Simulation summary

PBEsol+D3 run on BiSbSTe₂ [No. 160], two-dimensional (2D) nanosheet, 3 monolayers (remark: doubtful) finished: conduction band minimum below the vacuum level = 4.48 eV
PBE0@PBE run on MoSeTe, two-dimensional (2D) nanosheet (remark: doubtful) finished: conduction band minimum below the vacuum level = 3.45 eV
DFT-HSE06 run on TiCl₃, two-dimensional (2D) nanosheet finished: conduction band minimum below the vacuum level = 4.39 eV
r2SCAN+D3(BJ) run on ScInN₂ [No. 166], (112̄0) surface plane, film thickness 14.8 Å finished: conduction band minimum below the vacuum level = 3.47 eV
DFT-PBE run on HfGeTe₄ [No. 36], (110) surface plane, film thickness 11.5 Å finished: conduction band minimum below the vacuum level = 4.24 eV
PBE0@PBE run on Si2GeN4 [P21/m], (010) surface, 5.9 Å film finished: conduction band minimum below the vacuum level = 3.65 eV
optB88-vdW run on Hg4ZnTe5 [Imm2], (100) surface, 9.0 Å film finished: conduction band minimum below the vacuum level = 3.95 eV
r2SCAN+rVV10 run on MoO₃-II, two-dimensional (2D) nanosheet, 1 ML finished: conduction band minimum below the vacuum level = 6.89 eV [measured: MoO3 (Pnma): electron affinity = 6.4 eV]
DFT-PBE run on NaCl, (001)-oriented film, approx. thickness 14 Å, Ag instead of the outermost Na finished: conduction band minimum below the vacuum level = 4.03 eV
PBE+D3(BJ) run on In3GaTe2Se2 [Cm], sheet, 2 layers (remark: doubtful) finished: conduction band minimum below the vacuum level = 4.50 eV
HSEsol run on HfSSe [P21/m], sheet, 1 layer finished: conduction band minimum below the vacuum level = 4.95 eV
DFT (LDA) run on β-Ga2O3 [C2/m], (100) surface, 5.9 Å film finished: conduction band minimum below the vacuum level = 4.97 eV [measured: electron affinity = 4 eV (single crystal, (100) face, photoemission spectroscopy)]
PBE0@PBE run on wolframite InNbO₄, (001) surface plane, film thickness 5.2 Å finished: conduction band minimum below the vacuum level = 3.44 eV
revPBE+D3(BJ) run on CdHg₂Te₃ [No. 44], (010) surface plane, film thickness 13.8 Å finished: conduction band minimum below the vacuum level = 4.11 eV
PBE0@PBE run on Li₂Bi₂Se₃S [No. 44], (100) surface plane, film thickness 8.4 Å finished: conduction band minimum below the vacuum level = 3.66 eV
PBE+D3 run on Zn3S2Se [Cc], (010) surface, 5.7 Å film finished: conduction band minimum below the vacuum level = 3.59 eV
DFT-HSE06 run on SnPt2S2TeSe3, sheet (remark: doubtful) finished: conduction band minimum below the vacuum level = 3.98 eV
r2SCAN+D3(BJ) run on Na₂Be₂O₃ [No. 14], (001) surface plane, film thickness 12.3 Å finished: conduction band minimum below the vacuum level = 1.16 eV
DFT-HSE06 run on α-V₂O₅, two-dimensional (2D) nanosheet, 1 ML finished: conduction band minimum below the vacuum level = 6.26 eV [measured: V2O5 (Pmmn): electron affinity = 6.46 eV]
HSE06@PBE run on InAs, (101̄0)-oriented film, approx. thickness 8 Å, N instead of the outermost As finished: conduction band minimum below the vacuum level = 4.56 eV
rSCAN run on Ga2Al3As5 [I-4m2], (100) surface, 4.1 Å film finished: conduction band minimum below the vacuum level = 3.72 eV
HSE06@PBE run on InGaN₂ [No. 156], (112̄0) surface plane, film thickness 10.1 Å finished: conduction band minimum below the vacuum level = 4.45 eV
DFT-PBEsol run on Mg₂SnO₄ [No. 55], (010) surface plane, film thickness 4.9 Å finished: conduction band minimum below the vacuum level = 3.29 eV
HSE06@PBE run on KAlTe2 [I4/mcm], (101) surface, 5.3 Å film finished: conduction band minimum below the vacuum level = 1.96 eV